{"compound": "CoAg3Al3", "space_group": "R3m", "method": "DFT (r2SCAN)", "cell volume per atom [Å³/atom]": 15.6}
{"compound": "alpha-PbCl2-type F2Mn", "method": "r2SCAN+rVV10", "remark": "not the ground state", "cell volume per atom [Å³/atom]": 10.5, "expt.": "F2Mn (P42/mnm): volume = 13.10 Å³/atom (diffraction)"}
{"compound": "InLaO4Rb2", "space_group": "P2/m, no. 10", "method": "MACE-MPA-0 (machine-learned potential)", "cell volume per atom [Å³/atom]": 18.3}
{"compound": "AgCu2Ni", "space_group": "I4/mmm, no. 139", "method": "PET-OMat-S (machine-learned potential)", "cell volume per atom [Å³/atom]": 13.0}
{"compound": "Mg3Ni2PdGa3", "space_group": "P-6", "method": "SevenNet-0 (machine-learned potential)", "remark": "doubtful: it relaxed to a cell whose proportions differ from the given one's by over 8%", "cell volume per atom [Å³/atom]": 15.7}
{"compound": "NiPd3Si4", "space_group": "I4mm, no. 107", "method": "DFT (PBEsol)", "cell volume per atom [Å³/atom]": 13.4}
{"compound": "Ti4NiPt", "space_group": "P4/mmm", "method": "AM05", "cell volume per atom [Å³/atom]": 14.9}
{"compound": "Pt5ScZn4", "space_group": "P4/mmm, no. 123", "method": "PET-OMAD-S (machine-learned potential)", "cell volume per atom [Å³/atom]": 14.5}
{"compound": "Na2LiSc6Nb3N12", "space_group": "Fmm2", "method": "MACE-MPA-0 (machine-learned potential)", "cell volume per atom [Å³/atom]": 11.5}
{"compound": "PSiTa", "space_group": "P4/nmm, no. 129", "method": "DFT (PBEsol)", "cell volume per atom [Å³/atom]": 14.8}
{"compound": "O4RhSb", "space_group": "I4_1md, no. 109", "method": "DFT (r2SCAN)", "cell volume per atom [Å³/atom]": 11.2}
{"compound": "Pt4CuAg", "space_group": "I-4m2", "method": "DFT (PBEsol)", "cell volume per atom [Å³/atom]": 16.3}
{"compound": "orthorhombic LaO4Ta", "method": "DFT (r2SCAN)", "cell volume per atom [Å³/atom]": 13.7, "expt.": "volume = 13.72 Å³/atom (diffraction)"}
{"compound": "CsCl-type NpAs", "space_group": "Pm-3m", "method": "MACE-MPA-0 (machine-learned potential)", "cell volume per atom [Å³/atom]": 21.4, "expt.": "NpAs (Fm-3m): volume = 24.67 Å³/atom (diffraction)"}
{"compound": "Cd2SSn4Te5", "space_group": "Cmmm, no. 65", "method": "DFT (r2SCAN)", "cell volume per atom [Å³/atom]": 30.2}
{"compound": "O4SrW", "space_group": "I4_1/amd, no. 141", "method": "DFT (r2SCAN)", "cell volume per atom [Å³/atom]": 17.0}